1. Nb3Mo3IrAl (space group R3): BEEF-vdW volume per atom 16.4 Å^3/atom
2. Ga$_2$InNSb$_2$ (space group Imm2): DFT (r2SCAN) volume per atom 23.5 Å^3/atom
3. IBrCl2 (space group P-1), at 8 GPa: MACE-MPA-0+D3(BJ) (machine-learned potential) volume per atom 24.4 Å^3/atom
4. hcp Cu: GFN1-xTB (tight binding) volume per atom 14.0 Å^3/atom; vs measured: Cu (Fm-3m): volume = 11.83 Å³/atom (diffraction)
5. CaPdRuGe$_2$ (space group I$\bar{4}$m2): HISS volume per atom 17.9 Å^3/atom
6. K$_2$CdSnS$_4$ (space group C2), [010] axis strained uniaxially by +1.6%: AM05 volume per atom 29.3 Å^3/atom
7. BaLaCuS$_3$ (space group Cmcm): SevenNet-l3i5 (machine-learned potential) volume per atom 25.5 Å^3/atom
8. CsNaLiTaS$_4$ (space group I$\bar{4}$), under 3 GPa: MACE-MPA-0 (machine-learned potential) volume per atom 25.8 Å^3/atom
9. Al$_3$As$_2$Bi (space group P3m1): PET-OMat-S+D3(BJ) (machine-learned potential) volume per atom 25.6 Å^3/atom
10. Sc$_2$Se$_3$ (space group Pnma), biaxially strained by +1.5% in the (001) plane: DFT (PBEsol) volume per atom 20.7 Å^3/atom
11. Sn$_3$Si$_4$Ge$_7$ (space group R3m): DFT (r2SCAN) volume per atom 24.4 Å^3/atom
12. Cu$_2$CrS$_4$ (space group P$\bar{4}$2m): rVV10 volume per atom 20.5 Å^3/atom
13. Ba$_3$In$_2$As$_3$P (space group C2), under 2 GPa: DFT (PBEsol) volume per atom 29.5 Å^3/atom
14. YZrZn2 (space group P4/mmm): BLYP volume per atom 21.4 Å^3/atom
15. cubic SrHfO$_3$ (space group Pm$\bar{3}$m), under 10 GPa: rSCAN volume per atom 13.3 Å^3/atom
16. In2Al2AsSb3 (space group Pmm2): DFT (PBEsol) volume per atom 30.0 Å^3/atom